Simulation summary

formula, symmetry, system, functional, remark, result, experiment
monoclinic Ga2O3(100), -, 6.1-Å-thick slab, r2SCAN, -, electron affinity 4.79 eV, "electron affinity = 4 eV (single crystal, (100) face, photoemission spectroscopy)"
tetragonal PtPb4(100), P4/nbm, 10.0-Å-thick slab, PBEsol, -, density of states within about 0.2 eV of the Fermi level 0.533 states/eV per atom, -
MnPtSb, F-43m, "(110) surface, 4.3 Å film", PBE, -, net moment 1.39 μB/atom, -
rhombohedral Ru3Cu3Al2, R-3m, -, LDA, -, density of states within about 0.4 eV of the Fermi level 0.691 states/eV per atom, -
ZnSe, I-4m2, "I substituting for Se, under -1% of biaxial strain in the (001) plane, 1 in 16", PBE, -, substitution energy 1.84 eV, -
triclinic Ta2NbCN2, P1, "neutral tantalum vacancy (3-fold site), 36-site supercell", PBE, -, density of states within about 0.4 eV of the Fermi level 0.289 states/eV per atom, -
rhombohedral MgHgS2, R3m, -, GLLB-SC, -, hole mass (harmonic mean over directions) 0.406 m_e, -
tetragonal LuNi4As2, P42/mnm, -, PBEsol, -, density of states within about 0.4 eV of the Fermi level 0.708 states/eV per atom, -
trigonal In4Al2P3Sb3, P3m1, "zinc dopant on an aluminum site (next to 4 Sb), sublattice concentration 1/6", r2SCAN, -, lattice constant a 4.293 Å; lattice constant c 21.25 Å; mean distance from the doped site to its 4 nearest neighbours 2.611 Å; change in volume per atom -0.724 %, -
monoclinic Sb4Se3Te3(010), C2/m, 8.3-Å-thick slab, HSE03, -, electron affinity 3.92 eV, -
trigonal TaWMoP3, P3m1, "neutral tungsten vacancy, 24-atom cell, chemical potentials of the pure elements", PET-OMat-S (machine-learned potential), -, defect formation energy 1.93 eV, -
monoclinic ScNbS2Se2, Pm, -, rev-vdW-DF2, -, density of states within about 0.4 eV of the Fermi level 0.222 states/eV per atom, -
PbSbAsO6, P312, "(11-20) surface, 5.2 Å film", vdW-DF, -, electron affinity 3.97 eV, -
monoclinic InGa5Te6, Cm, "two-dimensional crystal, 2L", r²SCAN+D4, -, electron affinity 3.64 eV, -
β-tin Si(110), -, 6.7-Å-thick slab, PBEsol, -, mean distance to the nearest neighbour 2.433 Å; distance between the film's outermost nuclei 5.054 Å; shortest distance between two atoms 2.433 Å, -
trigonal In4Te2SeS, P3m1, "bismuth dopant on a tellurium site (site 1 of 2), ε_biaxial = -1%, strain plane (0001) in the ordered-cell basis, doping level 1/8", revPBE+D3(BJ), "doubtful: the moment doesn't fit the electron count, so bands are partly filled on this k-mesh", net spin moment of the cell 0.553 μB; largest spin moment on one atom 0.129 μB, -